Relaxed structures from a DFT study of interstitial Ag in MoTe2 (P63/mmc)

They can include metastable forms and reference structures, such as a clean host or a free molecule. Learned potentials proposed many of the starting structures, and made any amorphous part.

A periodic cell (AgMo18Te36, charge +1), relaxed in r2SCAN+rVV10:
55
Lattice="10.6266 0 0 5.3133 9.2029 0 0 0 14.1809" pbc="T T T"
Te 5.317 1.037 1.825
Te 3.551 4.093 1.825
Te 7.082 4.094 1.824
Te 10.629 4.089 1.824
Te 8.85 7.168 1.824
Te 12.409 7.17 1.822
Te 1.794 1.041 1.899
Te 8.833 1.047 1.902
Te 5.317 7.13 1.903
Mo 3.564 2.06 3.639
Mo 7.056 2.063 3.643
Mo 5.312 5.081 3.643
Mo 8.85 5.113 3.618
Mo 12.401 5.114 3.615
Mo 10.627 8.187 3.614
Mo 10.625 2.062 3.655
Mo 7.095 8.174 3.656
Mo 14.155 8.175 3.654
Te 1.786 1.035 5.432
Te 5.313 1.02 5.426
Te 8.845 1.035 5.432
Te 3.536 4.096 5.427
Te 7.094 4.1 5.433
Te 10.63 4.113 5.419
Te 5.314 7.146 5.433
Te 8.874 7.156 5.418
Te 12.386 7.156 5.417
Te 10.626 2.056 8.741
Te 8.845 5.104 8.742
Te 12.403 5.106 8.743
Te 7.095 8.169 8.742
Te 10.626 8.182 8.745
Te 14.154 8.169 8.743
Te 3.556 2.048 8.757
Te 7.066 2.048 8.756
Te 5.309 5.092 8.756
Mo 1.785 1.028 10.521
Mo 8.844 1.03 10.519
Mo 10.628 4.121 10.53
Mo 5.316 7.141 10.52
Mo 8.883 7.141 10.531
Mo 12.373 7.141 10.534
Mo 5.314 1.015 10.56
Mo 3.538 4.09 10.559
Mo 7.088 4.09 10.557
Te 10.623 2.073 12.274
Te 12.388 5.109 12.35
Te 7.108 8.158 12.275
Te 10.622 8.165 12.349
Te 14.143 8.162 12.273
Te 3.531 2.034 12.352
Te 7.089 2.035 12.351
Te 5.31 5.114 12.351
Te 8.857 5.109 12.351
Ag 15.933 9.199 14.177

A periodic cell (AgMo18Te36, charge -1), relaxed in r2SCAN+rVV10:
55
Lattice="10.6266 0 0 5.3133 9.2029 0 0 0 14.1809" pbc="T T T"
Te 5.322 1.045 1.828
Te 3.562 4.092 1.83
Te 10.627 4.088 1.819
Te 8.846 7.165 1.822
Te 12.396 7.167 1.841
Te 1.809 1.047 1.881
Te 8.823 1.044 1.885
Te 7.076 4.09 1.855
Te 5.308 7.128 1.885
Mo 10.624 2.058 3.642
Mo 8.864 5.116 3.623
Mo 12.402 5.089 3.62
Mo 7.092 8.179 3.645
Mo 10.604 8.204 3.622
Mo 3.583 2.069 3.661
Mo 7.054 2.058 3.671
Mo 5.306 5.082 3.671
Mo 14.16 8.181 3.652
Te 1.782 1.035 5.426
Te 8.858 1.032 5.438
Te 7.099 4.103 5.444
Te 10.628 4.1 5.421
Te 5.32 7.159 5.438
Te 8.865 7.154 5.425
Te 12.376 7.15 5.407
Te 5.316 1.02 5.45
Te 3.542 4.097 5.451
Te 7.075 2.049 8.748
Te 10.62 2.044 8.736
Te 8.84 5.101 8.732
Te 12.396 5.105 8.724
Te 7.082 8.171 8.736
Te 10.623 8.182 8.724
Te 14.156 8.167 8.748
Te 3.564 2.054 8.767
Te 5.312 5.103 8.752
Mo 1.78 1.022 10.522
Mo 8.847 1.024 10.528
Mo 10.634 4.12 10.504
Mo 5.316 7.145 10.532
Mo 8.885 7.145 10.504
Mo 12.354 7.133 10.513
Mo 5.337 0.999 10.552
Mo 3.537 4.116 10.553
Mo 7.075 4.087 10.551
Te 3.544 2.038 12.33
Te 10.632 2.073 12.29
Te 8.863 5.112 12.321
Te 12.377 5.11 12.345
Te 7.118 8.16 12.29
Te 10.618 8.157 12.347
Te 14.128 8.156 12.291
Te 7.094 2.038 12.353
Te 5.313 5.115 12.356
Ag 15.936 9.2 14.177

A periodic cell (AgMo18Te36, atomic moments summing to 0.9 μB), relaxed in r2SCAN+rVV10:
55
Lattice="10.6266 0 0 5.3133 9.2029 0 0 0 14.1809" pbc="T T T"
Te 5.32 1.041 1.828
Te 3.556 4.092 1.829
Te 7.079 4.092 1.837
Te 10.627 4.088 1.821
Te 8.848 7.167 1.822
Te 12.404 7.168 1.828
Te 1.803 1.045 1.889
Te 8.827 1.045 1.892
Te 5.313 7.129 1.893
Mo 10.625 2.058 3.648
Mo 8.856 5.114 3.619
Mo 12.399 5.104 3.618
Mo 7.094 8.179 3.65
Mo 10.618 8.192 3.618
Mo 3.572 2.063 3.653
Mo 7.056 2.063 3.659
Mo 5.31 5.08 3.659
Mo 14.155 8.178 3.652
Te 1.782 1.035 5.432
Te 5.316 1.018 5.441
Te 8.851 1.033 5.436
Te 3.537 4.098 5.441
Te 7.097 4.102 5.441
Te 10.628 4.106 5.419
Te 5.318 7.153 5.434
Te 8.868 7.155 5.42
Te 12.382 7.153 5.415
Te 10.622 2.05 8.739
Te 8.842 5.101 8.735
Te 12.401 5.105 8.733
Te 7.088 8.171 8.738
Te 10.624 8.185 8.733
Te 14.157 8.168 8.743
Te 7.07 2.047 8.753
Te 3.559 2.051 8.761
Te 5.311 5.097 8.754
Mo 1.784 1.025 10.522
Mo 8.845 1.025 10.524
Mo 10.63 4.122 10.515
Mo 5.315 7.144 10.527
Mo 8.883 7.142 10.515
Mo 12.367 7.138 10.521
Mo 5.323 1.01 10.557
Mo 3.539 4.099 10.557
Mo 7.081 4.088 10.554
Te 3.537 2.035 12.346
Te 10.627 2.073 12.282
Te 8.859 5.111 12.334
Te 12.383 5.11 12.347
Te 7.113 8.159 12.283
Te 10.62 8.161 12.347
Te 14.136 8.158 12.284
Te 7.092 2.036 12.353
Te 5.311 5.114 12.354
Ag 15.937 9.201 14.178

A periodic cell (AgMo18Te36, charge +1), relaxed in r2SCAN+rVV10:
55
Lattice="10.6266 0 0 5.3133 9.2029 0 0 0 14.1809" pbc="T T T"
Ag 3.525 2.029 0.421
Te 8.854 1.033 1.822
Te 7.099 4.101 1.818
Te 10.623 4.097 1.814
Te 5.318 7.153 1.821
Te 8.858 7.155 1.813
Te 12.396 7.157 1.814
Te 1.604 0.929 1.867
Te 5.474 0.944 1.86
Te 3.551 4.267 1.856
Mo 3.535 2.04 3.535
Mo 7.116 2.071 3.639
Mo 10.583 2.069 3.641
Mo 5.35 5.125 3.637
Mo 8.862 5.117 3.61
Mo 12.363 5.132 3.63
Mo 7.081 8.129 3.64
Mo 10.628 8.138 3.631
Mo 14.162 8.175 3.616
Te 1.789 1.034 5.373
Te 5.293 1.035 5.37
Te 8.851 1.014 5.432
Te 3.542 4.066 5.37
Te 7.11 4.107 5.43
Te 10.617 4.104 5.43
Te 8.862 7.146 5.43
Te 5.302 7.157 5.431
Te 12.404 7.16 5.431
Te 12.372 5.129 8.749
Te 10.63 8.149 8.749
Te 3.544 2.046 8.801
Te 7.11 2.057 8.752
Te 10.599 2.05 8.752
Te 5.338 5.128 8.752
Te 8.858 5.115 8.848
Te 7.075 8.152 8.751
Te 14.164 8.176 8.845
Mo 1.679 0.968 10.53
Mo 5.416 0.962 10.532
Mo 3.542 4.212 10.532
Mo 8.856 1.075 10.591
Mo 7.046 4.068 10.589
Mo 10.678 4.062 10.588
Mo 5.359 7.132 10.59
Mo 12.351 7.131 10.589
Mo 8.857 7.22 10.588
Te 3.544 2.046 12.074
Te 8.858 5.113 12.348
Te 7.078 2.037 12.395
Te 10.633 2.032 12.394
Te 5.306 5.11 12.396
Te 12.402 5.112 12.4
Te 7.077 8.189 12.395
Te 10.63 8.184 12.4
Te 14.164 8.175 12.35

A periodic cell (AgMo18Te36, charge +1), relaxed in r2SCAN+rVV10:
55
Lattice="10.6266 0 0 5.3133 9.2029 0 0 0 14.1809" pbc="T T T"
Te 5.313 1.005 1.647
Te 8.905 1.002 1.644
Te 3.543 4.076 1.646
Te 10.678 4.081 1.647
Te 5.334 7.185 1.645
Te 8.888 7.181 1.648
Te 1.792 1.018 1.745
Te 7.109 4.085 1.699
Te 12.425 7.158 1.741
Mo 7.11 1.917 3.429
Mo 5.234 5.17 3.428
Mo 8.975 5.163 3.427
Mo 3.608 2.065 3.484
Mo 10.596 2.071 3.484
Mo 12.422 5.054 3.486
Mo 7.107 8.113 3.484
Mo 10.603 8.203 3.486
Mo 14.241 8.204 3.484
Te 7.109 4.085 4.969
Te 1.794 1.019 5.242
Te 12.428 7.159 5.244
Te 5.346 1.022 5.293
Te 8.875 1.018 5.297
Te 3.574 4.095 5.292
Te 10.646 4.1 5.292
Te 8.889 7.145 5.293
Te 5.333 7.151 5.296
Ag 7.092 4.1 7.498
Te 7.064 1.864 8.938
Te 3.516 2.03 8.898
Te 10.619 2.033 8.895
Te 12.388 5.098 8.899
Te 5.141 5.187 8.937
Te 9.013 5.202 8.947
Te 7.069 8.178 8.893
Te 10.608 8.181 8.9
Te 14.158 8.176 8.894
Mo 7.08 4.092 10.613
Mo 1.754 1.012 10.691
Mo 5.265 1.005 10.718
Mo 8.879 0.997 10.711
Mo 3.499 4.06 10.719
Mo 10.661 4.061 10.721
Mo 5.299 7.194 10.711
Mo 8.845 7.204 10.719
Mo 12.391 7.157 10.695
Te 7.074 2.065 12.449
Te 5.323 5.094 12.45
Te 3.506 2.024 12.511
Te 10.625 2.025 12.511
Te 8.826 5.096 12.452
Te 12.391 5.115 12.513
Te 7.066 8.186 12.511
Te 10.625 8.175 12.512
Te 14.149 8.169 12.512

A periodic cell (AgMo38Te76, charge -1), relaxed in r2SCAN+rVV10:
115
Lattice="-12.3977 -9.2029 0 -14.1688 6.1353 0 -7.0844 0 -14.1809" pbc="T T T"
Te -26.576 -5.101 -12.401
Te -23.038 -5.107 -12.395
Te -19.483 -5.13 -12.4
Te -15.93 -5.105 -12.409
Te -21.253 -2.053 -12.408
Te -17.709 -2.053 -12.418
Te -28.332 -2.035 -12.394
Te -24.799 -2.038 -12.423
Te -14.156 -2.028 -12.414
Te -10.608 -2.03 -12.392
Te -26.558 1.031 -12.405
Te -23.014 1.021 -12.396
Te -19.485 1.02 -12.405
Te -15.947 1.035 -12.417
Te -12.399 1.04 -12.41
Te -17.726 4.104 -12.394
Te -17.669 -8.16 -12.314
Te -8.892 1.045 -12.317
Te -21.25 4.059 -12.309
Mo -19.48 -7.139 -10.559
Mo -15.89 -7.115 -10.56
Mo -28.348 -4.082 -10.598
Mo -24.8 -4.066 -10.607
Mo -21.252 -4.097 -10.604
Mo -17.706 -4.096 -10.609
Mo -14.168 -4.074 -10.613
Mo -26.554 -1.019 -10.605
Mo -23.032 -1.028 -10.612
Mo -19.474 -1.021 -10.614
Mo -15.94 -1.012 -10.624
Mo -12.389 -0.996 -10.606
Mo -8.867 -1.021 -10.553
Mo -21.244 2.001 -10.559
Mo -17.717 2.05 -10.604
Mo -14.172 2.042 -10.611
Mo -24.79 2.053 -10.603
Mo -10.676 2.073 -10.559
Mo -19.467 5.108 -10.55
Te -17.688 -8.159 -8.776
Te -23.04 -5.082 -8.791
Te -19.479 -5.09 -8.79
Te -15.926 -5.074 -8.79
Te -12.398 -5.103 -8.816
Te -28.31 -2.041 -8.788
Te -24.793 -2.036 -8.801
Te -21.251 -2.042 -8.821
Te -17.703 -2.044 -8.822
Te -14.171 -2.027 -8.822
Te -10.648 -2.048 -8.788
Te -23.039 1.004 -8.798
Te -19.464 1 -8.792
Te -15.943 1.022 -8.817
Te -12.427 1.027 -8.784
Te -8.873 1.042 -8.77
Te -21.256 4.072 -8.767
Te -17.693 4.077 -8.78
Te -14.171 4.092 -8.814
Te -19.48 -7.159 -5.368
Te -15.958 -7.144 -5.402
Te -12.396 -7.139 -5.416
Te -24.779 -4.109 -5.412
Te -21.225 -4.094 -5.398
Te -17.708 -4.09 -5.365
Te -14.188 -4.067 -5.39
Te -10.612 -4.071 -5.384
Te -23.003 -1.019 -5.394
Te -19.481 -1.04 -5.359
Te -15.949 -1.024 -5.359
Te -12.4 -1.025 -5.362
Te -8.858 -1.031 -5.381
Te -5.342 -1.025 -5.395
Te -21.253 2.036 -5.366
Te -17.725 2.007 -5.392
Te -14.173 2.022 -5.393
Te -10.611 2.015 -5.392
Te -15.964 5.093 -5.407
Mo -14.184 -8.175 -3.632
Mo -22.976 -5.14 -3.624
Mo -19.48 -5.11 -3.571
Mo -15.934 -5.117 -3.578
Mo -12.407 -5.068 -3.624
Mo -8.861 -5.121 -3.579
Mo -21.262 -2.071 -3.575
Mo -17.711 -2.055 -3.558
Mo -24.784 -2.046 -3.63
Mo -14.177 -2.046 -3.568
Mo -10.619 -2.039 -3.57
Mo -7.097 -2.048 -3.576
Mo -19.483 1.007 -3.569
Mo -15.945 1.029 -3.573
Mo -12.399 1.03 -3.579
Mo -8.851 0.999 -3.576
Mo -5.303 1.015 -3.584
Mo -17.761 4.048 -3.622
Mo -14.171 4.071 -3.624
Te -12.401 -7.126 -1.873
Te -24.76 -4.113 -1.865
Te -15.983 5.093 -1.868
Te -15.925 -7.171 -1.788
Te -21.253 -4.108 -1.772
Te -17.704 -4.103 -1.765
Te -14.166 -4.088 -1.778
Te -10.637 -4.088 -1.787
Te -7.093 -4.099 -1.777
Te -23.044 -1.038 -1.789
Te -19.495 -1.039 -1.767
Te -15.942 -1.015 -1.764
Te -12.398 -1.015 -1.775
Te -8.852 -1.03 -1.76
Te -5.319 -1.032 -1.788
Te -17.721 2.038 -1.773
Te -10.613 2.041 -1.788
Te -7.075 2.034 -1.781
Te -14.168 2.063 -1.782
Ag 0 0 -0.001

A periodic cell (AgMo38Te76, atomic moments summing to 0.8 μB), relaxed in r2SCAN+rVV10:
115
Lattice="-12.3977 -9.2029 0 -14.1688 6.1353 0 -7.0844 0 -14.1809" pbc="T T T"
Te -26.578 -5.102 -12.396
Te -23.037 -5.108 -12.386
Te -19.483 -5.13 -12.389
Te -15.926 -5.106 -12.397
Te -21.254 -2.053 -12.4
Te -17.71 -2.055 -12.411
Te -28.332 -2.037 -12.39
Te -24.799 -2.04 -12.41
Te -14.157 -2.03 -12.411
Te -10.607 -2.029 -12.388
Te -26.556 1.031 -12.402
Te -23.018 1.017 -12.393
Te -19.486 1.016 -12.397
Te -15.95 1.034 -12.409
Te -12.402 1.038 -12.399
Te -17.729 4.104 -12.386
Te -17.677 -8.159 -12.298
Te -8.888 1.045 -12.302
Te -21.25 4.059 -12.295
Mo -15.89 -7.121 -10.556
Mo -28.345 -4.083 -10.593
Mo -24.8 -4.072 -10.599
Mo -21.252 -4.095 -10.595
Mo -17.705 -4.094 -10.601
Mo -14.161 -4.073 -10.608
Mo -26.555 -1.018 -10.601
Mo -23.029 -1.026 -10.604
Mo -19.473 -1.026 -10.607
Mo -15.939 -1.016 -10.618
Mo -12.389 -1.004 -10.601
Mo -21.247 1.996 -10.557
Mo -17.718 2.049 -10.599
Mo -14.175 2.046 -10.605
Mo -24.786 2.054 -10.598
Mo -10.673 2.075 -10.554
Mo -19.48 -7.138 -10.543
Mo -8.867 -1.024 -10.542
Mo -19.467 5.109 -10.539
Te -17.688 -8.162 -8.766
Te -23.039 -5.084 -8.783
Te -19.479 -5.089 -8.781
Te -15.922 -5.078 -8.789
Te -12.394 -5.102 -8.811
Te -28.31 -2.042 -8.785
Te -24.794 -2.039 -8.799
Te -21.251 -2.043 -8.811
Te -17.702 -2.044 -8.814
Te -14.17 -2.028 -8.815
Te -10.647 -2.049 -8.783
Te -23.037 1.004 -8.788
Te -19.465 0.998 -8.788
Te -15.946 1.021 -8.813
Te -12.428 1.026 -8.785
Te -8.875 1.04 -8.764
Te -21.254 4.067 -8.764
Te -17.693 4.077 -8.778
Te -14.173 4.091 -8.808
Te -19.478 -7.159 -5.373
Te -15.957 -7.145 -5.403
Te -12.396 -7.135 -5.417
Te -24.776 -4.108 -5.417
Te -21.223 -4.094 -5.396
Te -17.705 -4.088 -5.367
Te -14.185 -4.065 -5.393
Te -10.613 -4.072 -5.393
Te -23.003 -1.02 -5.398
Te -19.48 -1.039 -5.366
Te -15.948 -1.023 -5.367
Te -12.4 -1.023 -5.37
Te -8.856 -1.029 -5.382
Te -5.34 -1.026 -5.396
Te -21.255 2.034 -5.371
Te -17.728 2.01 -5.393
Te -14.173 2.021 -5.4
Te -10.613 2.017 -5.398
Te -15.963 5.094 -5.415
Mo -14.184 -8.177 -3.641
Mo -22.978 -5.143 -3.627
Mo -19.476 -5.114 -3.575
Mo -15.933 -5.117 -3.582
Mo -12.403 -5.064 -3.625
Mo -8.864 -5.122 -3.583
Mo -21.261 -2.064 -3.58
Mo -17.712 -2.052 -3.563
Mo -7.096 -2.05 -3.581
Mo -24.784 -2.045 -3.639
Mo -14.177 -2.041 -3.574
Mo -10.621 -2.041 -3.578
Mo -19.488 1.005 -3.574
Mo -15.946 1.027 -3.58
Mo -12.399 1.028 -3.586
Mo -8.851 1.004 -3.582
Mo -5.306 1.014 -3.588
Mo -17.761 4.053 -3.626
Mo -14.171 4.069 -3.638
Te -12.4 -7.127 -1.886
Te -24.763 -4.113 -1.879
Te -15.975 5.091 -1.883
Te -15.922 -7.172 -1.795
Te -21.249 -4.106 -1.782
Te -17.701 -4.102 -1.772
Te -14.164 -4.083 -1.785
Te -10.631 -4.084 -1.789
Te -7.094 -4.099 -1.78
Te -23.043 -1.039 -1.793
Te -19.493 -1.037 -1.77
Te -15.94 -1.012 -1.77
Te -12.396 -1.013 -1.781
Te -8.852 -1.027 -1.771
Te -5.319 -1.031 -1.792
Te -17.724 2.039 -1.785
Te -10.614 2.04 -1.795
Te -7.074 2.033 -1.785
Te -14.168 2.063 -1.792
Ag 0 -0.001 0

A periodic cell (AgMo38Te76, charge +1), relaxed in r2SCAN+rVV10:
115
Lattice="-12.3977 -9.2029 0 -14.1688 6.1353 0 -7.0844 0 -14.1809" pbc="T T T"
Te -26.578 -5.103 -12.4
Te -23.033 -5.105 -12.399
Te -19.48 -5.13 -12.394
Te -15.926 -5.106 -12.399
Te -21.252 -2.055 -12.403
Te -17.708 -2.057 -12.412
Te -28.329 -2.036 -12.394
Te -24.795 -2.041 -12.414
Te -14.156 -2.032 -12.411
Te -10.606 -2.029 -12.393
Te -26.554 1.033 -12.401
Te -23.021 1.016 -12.398
Te -19.484 1.012 -12.401
Te -15.954 1.033 -12.41
Te -12.406 1.036 -12.401
Te -17.729 4.105 -12.39
Te -17.678 -8.158 -12.295
Te -8.886 1.046 -12.297
Te -21.251 4.058 -12.295
Mo -15.893 -7.127 -10.568
Mo -28.348 -4.081 -10.596
Mo -24.798 -4.077 -10.608
Mo -21.252 -4.098 -10.602
Mo -17.707 -4.096 -10.603
Mo -14.162 -4.073 -10.611
Mo -26.555 -1.02 -10.606
Mo -23.03 -1.027 -10.61
Mo -19.474 -1.03 -10.612
Mo -15.94 -1.019 -10.62
Mo -12.39 -1.01 -10.604
Mo -21.252 1.995 -10.571
Mo -17.723 2.05 -10.602
Mo -14.181 2.047 -10.61
Mo -24.784 2.056 -10.601
Mo -10.671 2.075 -10.571
Mo -19.481 -7.133 -10.545
Mo -8.873 -1.028 -10.545
Mo -19.464 5.106 -10.543
Te -17.684 -8.16 -8.772
Te -23.035 -5.085 -8.794
Te -19.478 -5.084 -8.781
Te -15.921 -5.081 -8.794
Te -12.394 -5.103 -8.816
Te -10.648 -2.05 -8.781
Te -28.308 -2.041 -8.789
Te -24.792 -2.041 -8.806
Te -21.251 -2.044 -8.818
Te -17.702 -2.044 -8.817
Te -14.17 -2.031 -8.817
Te -23.037 1.002 -8.795
Te -19.469 0.995 -8.793
Te -15.948 1.019 -8.819
Te -12.427 1.027 -8.795
Te -8.88 1.041 -8.771
Te -21.254 4.061 -8.772
Te -17.693 4.077 -8.779
Te -14.17 4.093 -8.814
Te -19.481 -7.16 -5.366
Te -15.958 -7.144 -5.401
Te -12.397 -7.128 -5.408
Te -24.771 -4.108 -5.408
Te -21.224 -4.094 -5.385
Te -17.704 -4.086 -5.361
Te -14.182 -4.062 -5.386
Te -10.614 -4.07 -5.385
Te -23.003 -1.016 -5.399
Te -19.481 -1.036 -5.363
Te -15.949 -1.023 -5.363
Te -12.4 -1.024 -5.362
Te -8.859 -1.026 -5.374
Te -5.343 -1.026 -5.391
Te -21.257 2.037 -5.365
Te -17.73 2.014 -5.386
Te -14.173 2.017 -5.398
Te -10.617 2.018 -5.386
Te -15.966 5.094 -5.408
Mo -14.186 -8.173 -3.637
Mo -22.98 -5.142 -3.609
Mo -19.47 -5.114 -3.57
Mo -15.928 -5.117 -3.578
Mo -12.399 -5.062 -3.609
Mo -8.867 -5.123 -3.579
Mo -21.261 -2.057 -3.576
Mo -24.778 -2.039 -3.635
Mo -17.711 -2.047 -3.559
Mo -14.177 -2.036 -3.568
Mo -10.621 -2.041 -3.57
Mo -7.096 -2.047 -3.574
Mo -19.488 1.006 -3.569
Mo -15.944 1.03 -3.577
Mo -12.399 1.031 -3.578
Mo -8.854 1.01 -3.572
Mo -5.303 1.014 -3.584
Mo -17.758 4.06 -3.612
Mo -14.169 4.065 -3.635
Te -12.399 -7.125 -1.884
Te -24.765 -4.113 -1.883
Te -15.972 5.091 -1.885
Te -15.922 -7.172 -1.79
Te -21.245 -4.103 -1.78
Te -17.697 -4.1 -1.77
Te -14.166 -4.079 -1.779
Te -10.63 -4.084 -1.781
Te -7.097 -4.101 -1.779
Te -23.045 -1.038 -1.788
Te -19.495 -1.035 -1.769
Te -15.943 -1.01 -1.768
Te -12.399 -1.013 -1.776
Te -8.856 -1.026 -1.766
Te -5.322 -1.031 -1.786
Te -17.725 2.039 -1.781
Te -10.618 2.038 -1.781
Te -7.073 2.035 -1.78
Te -14.171 2.063 -1.786
Ag -0.001 0 0

A periodic cell (AgMo18Te36, charge +1), relaxed in r2SCAN+rVV10:
55
Lattice="10.6266 0 0 5.3133 9.2029 0 0 0 14.1809" pbc="T T T"
Te 5.366 1.034 1.621
Te 8.878 1.032 1.62
Te 3.56 4.083 1.618
Te 7.122 4.075 1.618
Te 10.663 4.087 1.623
Te 12.42 7.145 1.616
Te 1.799 0.986 1.684
Te 5.364 7.164 1.683
Te 8.857 7.167 1.682
Mo 7.121 2.047 3.437
Mo 3.604 2.05 3.412
Mo 10.623 2.054 3.421
Mo 5.341 5.052 3.41
Mo 8.884 5.068 3.42
Mo 12.423 5.105 3.432
Mo 10.686 8.198 3.41
Mo 14.151 8.2 3.407
Mo 7.107 8.169 3.527
Te 5.359 1.028 5.229
Te 8.88 1.024 5.235
Te 1.809 1.191 5.203
Te 3.577 4.077 5.228
Te 7.118 4.079 5.237
Te 10.657 4.084 5.233
Te 5.17 7.056 5.184
Te 9.046 7.074 5.198
Te 12.424 7.162 5.228
Ag 7.09 8.147 6.64
Te 3.569 2.018 8.871
Te 7.119 2.018 8.929
Te 10.661 2.021 8.868
Te 5.337 5.093 8.872
Te 8.893 5.086 8.87
Te 12.425 5.082 8.927
Te 10.655 8.149 8.873
Te 14.204 8.141 8.874
Te 7.117 8.153 9.179
Mo 5.302 0.972 10.685
Mo 8.945 0.965 10.685
Mo 1.803 1.116 10.729
Mo 3.624 4.035 10.682
Mo 10.61 4.034 10.684
Mo 7.118 4.13 10.684
Mo 5.252 7.077 10.733
Mo 8.99 7.072 10.73
Mo 12.429 7.19 10.683
Te 7.121 2.019 12.421
Te 12.427 5.083 12.424
Te 3.594 2.03 12.518
Te 10.64 2.03 12.52
Te 5.337 5.063 12.517
Te 8.891 5.061 12.518
Te 7.118 8.153 12.458
Te 10.678 8.165 12.518
Te 14.179 8.155 12.518

A periodic cell (AgMo18Te36, atomic moments summing to 1 μB), relaxed in r2SCAN+rVV10:
55
Lattice="10.6266 0 0 5.3133 9.2029 0 0 0 14.1809" pbc="T T T"
Ag 7.011 1.995 0.424
Te 1.754 1.021 1.833
Te 3.526 4.107 1.774
Te 10.649 4.1 1.792
Te 5.29 7.14 1.794
Te 8.849 7.13 1.82
Te 12.402 7.133 1.784
Te 5.099 0.898 1.892
Te 9.002 0.933 1.856
Te 7.081 4.251 1.857
Mo 7.058 2.021 3.518
Mo 3.46 2.139 3.63
Mo 10.642 2.099 3.627
Mo 5.236 5.13 3.616
Mo 8.914 5.096 3.625
Mo 12.413 5.112 3.601
Mo 7.039 8.129 3.604
Mo 10.646 8.054 3.629
Mo 14.153 8.102 3.619
Te 5.29 1.008 5.331
Te 8.82 1.024 5.343
Te 7.068 4.052 5.338
Te 1.751 0.999 5.396
Te 3.523 4.115 5.446
Te 10.655 4.102 5.434
Te 5.299 7.143 5.425
Te 8.83 7.134 5.408
Te 12.407 7.126 5.436
Te 3.475 2.027 8.708
Te 10.597 2.031 8.71
Te 5.247 5.104 8.71
Te 8.828 5.098 8.707
Te 10.573 8.14 8.709
Te 14.126 8.135 8.709
Te 7.043 2.023 8.77
Te 12.352 5.094 8.811
Te 7.035 8.156 8.806
Mo 5.176 0.949 10.498
Mo 8.912 0.938 10.503
Mo 1.725 1.064 10.547
Mo 3.554 4.035 10.545
Mo 10.53 4.04 10.545
Mo 7.039 4.189 10.501
Mo 5.213 7.106 10.545
Mo 8.863 7.102 10.545
Mo 12.352 7.208 10.545
Te 7.041 2.024 12.06
Te 12.351 5.092 12.296
Te 7.035 8.153 12.296
Te 3.5 2.012 12.359
Te 10.575 2.017 12.36
Te 5.268 5.092 12.361
Te 8.804 5.087 12.361
Te 10.57 8.167 12.357
Te 14.126 8.155 12.364

A periodic cell (AgMo18Te36, charge +1), relaxed in HSE06:
55
Lattice="10.6266 0 0 5.3133 9.2029 0 0 0 14.1809" pbc="T T T"
Te 1.791 1.039 1.922
Te 5.317 1.036 1.854
Te 8.837 1.041 1.925
Te 3.55 4.094 1.854
Te 7.083 4.094 1.853
Te 10.628 4.088 1.855
Te 5.316 7.138 1.926
Te 8.85 7.168 1.855
Te 12.408 7.169 1.853
Mo 3.562 2.059 3.639
Mo 7.058 2.062 3.643
Mo 5.311 5.084 3.643
Mo 8.85 5.113 3.623
Mo 12.399 5.113 3.621
Mo 10.625 8.186 3.62
Mo 10.624 2.062 3.658
Mo 7.096 8.174 3.658
Mo 14.151 8.173 3.659
Te 1.786 1.035 5.413
Te 5.313 1.022 5.409
Te 8.844 1.035 5.414
Te 3.538 4.096 5.41
Te 7.093 4.099 5.413
Te 10.63 4.111 5.403
Te 5.315 7.147 5.414
Te 8.873 7.156 5.403
Te 12.383 7.154 5.403
Te 3.556 2.048 8.773
Te 7.066 2.047 8.771
Te 10.625 2.056 8.76
Te 5.31 5.092 8.771
Te 8.846 5.104 8.762
Te 12.402 5.106 8.764
Te 7.096 8.169 8.761
Te 10.626 8.181 8.765
Te 14.153 8.168 8.762
Mo 1.787 1.029 10.517
Mo 8.844 1.031 10.516
Mo 10.629 4.119 10.531
Mo 5.317 7.141 10.516
Mo 8.882 7.142 10.531
Mo 12.376 7.143 10.535
Mo 5.315 1.017 10.555
Mo 3.541 4.091 10.553
Mo 7.088 4.09 10.551
Te 10.623 2.067 12.249
Te 14.148 8.164 12.249
Te 3.532 2.034 12.321
Te 7.089 2.035 12.32
Te 5.311 5.115 12.319
Te 8.857 5.109 12.319
Te 12.389 5.109 12.32
Te 7.104 8.161 12.25
Te 10.623 8.167 12.32
Ag 15.935 9.2 14.177

A periodic cell (AgMo18Te36, net moment 1 μB), relaxed in HSE06:
55
Lattice="10.6266 0 0 5.3133 9.2029 0 0 0 14.1809" pbc="T T T"
Te 1.798 1.042 1.914
Te 5.32 1.041 1.857
Te 8.832 1.041 1.917
Te 3.555 4.093 1.859
Te 7.079 4.092 1.867
Te 10.627 4.087 1.852
Te 5.312 7.137 1.918
Te 8.849 7.167 1.854
Te 12.403 7.167 1.86
Mo 8.858 5.114 3.625
Mo 12.396 5.103 3.623
Mo 10.617 8.192 3.623
Mo 3.571 2.063 3.652
Mo 7.058 2.061 3.658
Mo 10.623 2.059 3.651
Mo 5.309 5.08 3.658
Mo 7.094 8.178 3.653
Mo 14.152 8.177 3.657
Te 1.784 1.035 5.411
Te 5.316 1.02 5.419
Te 8.851 1.033 5.417
Te 3.538 4.098 5.419
Te 7.097 4.101 5.42
Te 10.628 4.104 5.403
Te 5.317 7.153 5.415
Te 8.869 7.156 5.404
Te 12.38 7.152 5.397
Te 7.07 2.047 8.771
Te 10.622 2.05 8.759
Te 3.559 2.051 8.778
Te 5.311 5.098 8.771
Te 8.842 5.101 8.755
Te 12.401 5.105 8.755
Te 7.088 8.17 8.757
Te 10.624 8.182 8.755
Te 14.156 8.168 8.764
Mo 1.786 1.026 10.518
Mo 8.845 1.026 10.521
Mo 7.081 4.089 10.55
Mo 10.631 4.122 10.516
Mo 5.317 7.144 10.523
Mo 8.881 7.143 10.516
Mo 12.368 7.139 10.523
Mo 5.324 1.01 10.552
Mo 3.543 4.101 10.551
Te 3.537 2.036 12.313
Te 7.091 2.037 12.32
Te 10.628 2.066 12.257
Te 5.312 5.116 12.322
Te 8.86 5.111 12.306
Te 12.384 5.11 12.316
Te 7.108 8.163 12.258
Te 10.62 8.162 12.318
Te 14.141 8.161 12.259
Ag 15.938 9.201 14.178
